bcc indium, (001)-oriented surface, film thickness 9.5 Å; PBE (remark: doubtful); DOS within ~0.2 eV of EF 0.454 states/eV per atom
fluorite-type lutetium dihydride, (110)-oriented surface, film thickness 10.6 Å; PBE; DOS within ~0.2 eV of EF 0.247 states/eV per atom
trigonal magnesium germanium nitride (space group P3m1, trigonal), (11-20)-oriented surface, film thickness 9.6 Å; r2SCAN; conduction band minimum below the vacuum level 3.78 eV
triclinic ordered Al0.625In0.125Ga0.25P0.75As0.25 (space group P1, triclinic); PBE0@PBE; computed Eg 2.89 eV
rock-salt cerium monotelluride, (001)-oriented surface, film thickness 12.5 Å; SevenNet-0 (machine-learned potential); surface energy 0.33 J m-2
trigonal ordered In0.25Ga0.75S (space group P3m1, trigonal), S-site Sb (site 1 of 4), site fraction 1/16; HSE06+D3(BJ); computed occupied-unoccupied gap 0.000 eV
L12 NbRu3 (space group Pm-3m, cubic), (111)-oriented surface, film thickness 11.2 Å; MACE-MPA-0 (machine-learned potential); surface energy 2.25 J m-2
MgCdSe2 (space group Pmn21); r2SCAN; computed minimum direct band gap 2.001 eV
hexagonal rubidium graphite (space group P6/mmm, hexagonal); LDA; volume 13.0 Å³ per atom
monoclinic AgCu2Al3 (space group P2/m, monoclinic), neutral Al vacancy defect (next to 4 Ag, 6 Al and 2 Cu), 36 atoms/cell; PBEsol; average outward displacement of the defect's nearest neighbors -0.033 Å; maximum host-atom displacement 0.067 Å
monoclinic Fe2InSb (space group P2_1, monoclinic), (100)-oriented surface, film thickness 5.0 Å; PBE; workfunction 4.23 eV
Zn5S4Te (space group I-4m2); LDA; formation energy -0.75 eV/atom
orthorhombic ThPd (space group Pnma, orthorhombic); rVV10; DOS within ~0.2 eV of EF 0.895 states/eV per atom
tetragonal LaRu2P2 (space group I4/mmm, tetragonal); r2SCAN (remark: doubtful: it includes the strain energy of another functional's geometry); formation energy -1.15 eV/atom
orthorhombic Ga2S2Se (space group Imm2, orthorhombic), (100)-oriented surface, film thickness 7.5 Å; PBEsol+D3(BJ); computed minimum direct band gap 2.271 eV
Y2C2IBr, neutral Br-on-I antisite in a sheet, 24-atom cell; PBE; thickness d from the bottommost to the topmost atom 6.822 Å; average outward displacement of the defect's nearest neighbors -0.011 Å; maximum host-atom displacement 0.014 Å
tetragonal ordered NiSe0.5Te0.5 (space group P4mm, tetragonal), two-dimensional crystal, 3 layers thick; LDA (remark: doubtful); workfunction 5.11 eV
aktashite (Cu6Hg3As4S12), S-site P (site 4 of 4), site fraction 1/12; LDA (remark: doubtful); total spin moment ms of the cell 0.001 μB; maximum spin magnetic moment on a single atom 0.000 μB
MgS2 (space group R-3m), (11-20) surface, 21.9 Å film; LDA (remark: doubtful: it includes the strain energy of another functional's geometry); surface energy 0.79 J m-2
IrCoCu2Al4 (space group Cmm2), neutral Al-on-Co antisite, 32-atom cell, from the pure elements; r2SCAN; formation enthalpy 2.97 eV
monoclinic ordered In0.75Ga0.25P (space group Cm, monoclinic); r2SCAN; computed minimum direct band gap 1.095 eV; vs observed: In0.75Ga0.25P (P63mc): band gap = 1.6 eV (nanostructure, 10 K, photoluminescence assigned to band-to-band emission)
Ti2ZrNbSi8 (space group Cm); r2SCAN; volume 15.0 Å³ per atom
trigonal ordered Ga0.5Al0.5N (space group P3m1, trigonal), (11-20)-oriented surface, film thickness 6.3 Å; PET-MAD-S 1.6 (machine-learned potential); surface energy 2.16 J m-2
tetragonal WCoSi4 (space group P4/mmm, tetragonal), Co-site Al, site fraction 1/4; PBEsol; a-axis length 3.550 Å; c lattice constant 6.848 Å; ⟨dNN⟩ (dopant site, 8-fold coordination) 2.459 Å; ΔV_atom/V_atom 3.558 %